First-principles data

With MACE-MPA-0 (machine-learned potential), we obtain for fluorite-type lanthanum dihydride (Fm-3m) a volume of 15 Å³ per atom. In the lab, it shows a volume of 15.17 Å³/atom (diffraction).
Calculations on the (100) surface of SnSiGe2 (C2/m) (20.5 Å film, hydrogen-capped) with SCAN yield an ionization energy of 4.4 eV.
Calculations on the (110) surface of Si3C2Ge (C2221) (9.1 Å film) with PBE (remark: doubtful: it includes the strain energy of another functional's geometry) yield a surface energy of 1.2 J/m².
Calculations on a freestanding sheet of SnHfS2Se2 (P2/m) (2 layers) with LDA (VWN) yield a density of states within about 0.2 eV of the Fermi level of 0.235 states/eV per atom.
With r²SCAN, we obtain for neutral V_{Zr} (site 3 of 3) in Zr6CN5 (P-3m1) (36-atom cell, from the pure elements) (remark: doubtful) a formation energy of 3.0 eV.
With PBE, we obtain for ZnCdSe2 (P3m1) a lattice constant a of 4.203 Å, a lattice constant c of 6.950 Å, a density of 5.243 g/cm³, a mean distance to the nearest neighbour of 2.535 Å and a shortest distance between two atoms of 2.480 Å.
Calculations on Nb2CN (Imm2) with r²SCAN yield a formation energy of -0.9 eV per atom.
Calculations on the (0001) surface of AlSc3 (P63/mmc) (5.0 Å film) with PBEsol yield a surface energy of 1.4 J/m².
Calculations on W2NbHfC3 (R3m) with PBE yield a lattice constant a of 3.141 Å, a lattice constant c of 30.32 Å, a density of 12.98 g/cm³, a mean distance to the nearest neighbour of 2.171 Å and a shortest distance between two atoms of 2.074 Å.
With PBE, we obtain for the (11-20) surface of CuAl (P-6m2) (8.4 Å film) a mean distance to the nearest neighbour of 2.499 Å, a distance between the film's outermost nuclei of 7.081 Å and a shortest distance between two atoms of 2.472 Å.
Calculations on the (110) surface of beta-mercuric sulfide (10.4 Å film) with PET-OMat-S (machine-learned potential) yield a surface energy of 0.2 J/m².
With PBE, we obtain for the (110) surface of AlSb (aluminum antimonide) (8.7 Å film) (remark: doubtful: it includes the strain energy of another functional's geometry) a surface energy of 0.6 J/m².
Calculations on neutral V_{Ti} in TiPbBa2O6 (P4mm) (40-atom cell) with r²SCAN yield a net spin moment of the cell of 4 μB and a largest spin moment on one atom of 0.940 μB.
With SevenNet-l3i5 (machine-learned potential), we obtain for Ga5AlN6 (Cm) a formation energy of -0.7 eV per atom.
Calculations on the (010) surface of ZnWO4 (zinc tungstate) (P2/c) (11.4 Å film) with MS2 (remark: doubtful: it includes the strain energy of another functional's geometry) yield a surface energy of 0.4 J/m².
With rigid-ion Morse (force field), we obtain for the (110) surface of MgO (Fm-3m) (9.0 Å film) a surface energy of 2.0 J/m². In experiments on MgO (Fm-3m), the mean surface energy is 1 J/m² (298 K, in vacuum).